Simulation summary

| Compound | Space group | Functional | Remark | Result | lab value |
|---|---|---|---|---|---|
| Ac$_5$KS$_8$ | I$\bar{4}$ | r2SCAN+rVV10 | - | calculated lowest direct bandgap 2.71 eV; calculated E$_{gap}$ with SO coupling 2.61 eV | - |
| InMgRbAs$_2$ | C2/m | HSE | - | calculated lowest direct bandgap 1.30 eV; calculated E$_{gap}$ with SO coupling 1.23 eV | - |
| K2RuO3(OH)2 | P212121 | HSE | - | calculated lowest direct bandgap 3.06 eV | - |
| CsEuTe3O8 | P-1 | HSE | - | calculated lowest direct bandgap 2.41 eV | - |
| HoKSiS$_4$ | P2$_1$ | HSE | 4f levels left out | calculated lowest direct bandgap 3.95 eV | - |
| HgEuGeSe$_4$ | Ama2 | r2SCAN+rVV10 | - | calculated lowest direct bandgap 0.18 eV; calculated E$_{gap}$ with SO coupling 0.05 eV | band gap = 1.97 eV (orthorhombic), band gap = 1.97 eV (UV-vis-NIR diffuse reflectance) |
| Ti$_3$Sc$_4$O$_{12}$ | P$\bar{1}$ | HSE | - | calculated lowest direct bandgap 4.53 eV; calculated E$_{gap}$ with SO coupling 4.53 eV | - |
| wadsleyite-type Co$_2$SiO$_4$ | - | r2SCAN+U | - | calculated lowest direct bandgap 2.73 eV | - |